Task: estimate the BLYP result for a neutral P-on-Ga antisite (site 3 of 3) in Ga3Al5N7P (space group P3m1) (48-atom cell, from the pure elements) (remark: doubtful: it includes the strain energy of another functional's geometry).
Answer: E_f 3.2 eV

Q: What does r2SCAN give for monoclinic La2NiPdZn (space group Cm)?
A: The incompressibility is 77 GPa.

Q: What does r2SCAN give for substitutional Cs on the Rb site in cubic RbUO3 (space group Pm-3m) (1 of 7 replaced)?
A: The net μ_spin per cell is 7 Bohr magnetons and the maximum site-projected spin moment is 0.892 Bohr magnetons.

Q: What does CAM-B3LYP give for monoclinic GeSi7 (space group P2/c)?
A: The calculated maximum bandgap in the neighbourhood of the Fermi energy is 3.715 eV and the calculated HOMO-LUMO energy gap ΔEHL is 3.715 eV.

Q: What does r2SCAN give for substitutional Nb on the vanadium site in tetragonal ZrVAg (space group P4/nmm) (1 of 8 replaced)?
A: The unit cell dimension a is 3.123 Å, the c-axis lattice parameter is 11.11 Å, the avg. dopant–NN distance (4 neighbors) is 2.626 Å and the volume change per atom is 1.305 %.

Task: estimate the rev-vdW-DF2 result for the (010) facet of orthorhombic TaRhGe (space group Pnma) (5.7 Å thick).
Answer: N(E) within ~0.2 eV of EF 0.787 states/eV per atom

Q: What does HSE06 give for the (0001) facet of rhombohedral Sc4Co2Au (space group R-3m) (21.3 Å thick)?
A: The work function Φ is 2.8 eV.

Q: What does TM give for monoclinic Hf3Zr2C2N3 (space group Cm)?
A: The N(E) within ~0.4 eV of EF is 0.244 states/eV per atom.

Task: estimate the LDA result for substitutional Mo on the Li site in antifluorite lithia (1 of 32 replaced).
Answer: net μ_spin per cell 5 Bohr magnetons and maximum site-projected spin moment 3.064 Bohr magnetons

Q: What does r2SCAN give for the (11-20) facet of rhombohedral Cs2K2CdP2 (space group R-3m) (5.8 Å thick)?
A: The ionization potential (IP) is 2.0 eV.

Q: What does r2SCAN give for ZrTi4VN6 (space group P1)?
A: The N(E) within ~0.4 eV of EF is 0.431 states/eV per atom.

Q: What does HISS+SOC give for BaScTe3 (space group C2/m)?
A: The calculated minimum direct band gap is 1.848 eV and the mh* (harmonic average over directions) is 0.939 m0.

Task: estimate the r2SCAN result for the (11-20) facet of trigonal La3Bi2S (space group P-3m1) (8.9 Å thick) (remark: doubtful).
Answer: work function Φ 3.2 eV

Q: What does LDA give for a neutral Sc monovacancy (8-fold site) in orthorhombic Mg5Sc3 (space group Cmmm) (supercell of 32 atoms)?
A: The N(E) within ~0.4 eV of EF is 0.893 states/eV per atom.

Task: estimate the MACE-MPA-0 (machine-learned potential) result for trigonal NiPtBi2 (space group P-3m1).
Answer: ΔEf -0.2 eV atom⁻¹

Q: What does PBEsol give for the (11-20) surface of Na4HgP2 (space group R-3m) (5.0 Å film)?
A: The average nearest-neighbor distance is 2.613 Å, the z_max − z_min of the slab's atomic positions is 2.606 Å and the minimum interatomic distance is 2.382 Å.

Q: What does PBEsol give for the (001) facet of tetragonal Sr4Ag (space group I4/m) (6.0 Å thick)?
A: The E_surf is 0.5 J m⁻².

Task: estimate the PBEsol result for a neutral La monovacancy in a sheet of LaHI2 (supercell of 64 atoms).
Answer: ionization potential (IP) 6.2 eV

Task: estimate the HSE03 result for the (100) facet of tetragonal SrRuRhP2 (space group I-4m2) (3.9 Å thick) (remark: doubtful: it includes the strain energy of another functional's geometry).
Answer: E_surf 1.4 J m⁻²

Task: estimate the N12 result for the (110) facet of tetragonal Ti2Nb2CN3 (space group P4mm) (4.3 Å thick).
Answer: N(E) within ~0.2 eV of EF 0.647 states/eV per atom

Q: What does MACE-MPA-0 (machine-learned potential) give for substitutional Sb on the Te site (next to 2 Ba and 2 La) in orthorhombic BaLa2Te4 (space group Cmcm) (1 of 16 replaced)?
A: The energy of substitution is 2.0 eV.

Task: estimate the PBEsol result for orthorhombic La5PAs4 (space group Immm).
Answer: calculated electronic band gap 0.0 eV

Task: estimate the PBEsol result for Rb2LiCoCl6 (space group P-3m1).
Answer: calculated electronic band gap 1.1 eV

Task: estimate the HSE06 result for monoclinic Sr2InSbO6 (space group C2/m).
Answer: calculated maximum bandgap in the neighbourhood of the Fermi energy 3.502 eV and calculated HOMO-LUMO energy gap ΔEHL 3.502 eV
As measured, Sr2InSbO6 (P21/c) has an optical gap of 4.0 eV (roughly, leaving aside a weak absorption at lower energies, at room temperature, by diffuse reflectance, on a powder).

Task: estimate the r2SCAN+SOC result for cubic dipalladium silicide (space group Fm-3m).
Answer: ΔEf -0.6 eV atom⁻¹
In experiments on Pd2Si (P-62m), the formation enthalpy is -240 kJ/mol (298 K).

Task: estimate the ωB97X result for B2 potassium fluoride.
Answer: calculated maximum bandgap in the neighbourhood of the Fermi energy 14.00 eV and calculated HOMO-LUMO energy gap ΔEHL 14.00 eV
Experiment gives KF (rock-salt, Fm-3m) a band gap of 11.0 eV (approximate).

Q: What does vdW-DF3-opt2 give for rhombohedral Cd2Zn2Se3Te (space group R3m) (remark: doubtful: the gap is so narrow that the bands may be inverted)?
A: The mh* (harmonic average over directions) is 0.126 m0.

Q: What does HSEsol give for a (100) film of MoRu2Ni (about 8 Å thick ({11-20} on the underlying hexagonal axes), with Cu for the outermost Ni)?
A: The work function Φ is 4.4 eV.

Task: estimate the r2SCAN result for the (10-10) facet of hexagonal BaRh2In (space group P63/mmc) (12.0 Å thick).
Answer: N(E) within ~0.2 eV of EF 0.565 states/eV per atom

Q: What does r2SCAN give for Ti substituting for Tl in Li2AgTlCl6 (space group R3) (1 in 4)?
A: The energy of substitution is -3.9 eV.

Task: estimate the HSE06 result for a (11-20)-oriented slab of BaPdAgZn (approx. thickness 9 Å, Cu instead of the outermost Ag).
Answer: N(E) within ~0.2 eV of EF 0.331 states/eV per atom

Task: estimate the HSE12s result for the (101) surface of CoCuSn4 (space group P4/mmm) (14.4 Å film) (remark: doubtful: it includes the strain energy of another functional's geometry).
Answer: E_surf 0.6 J m⁻²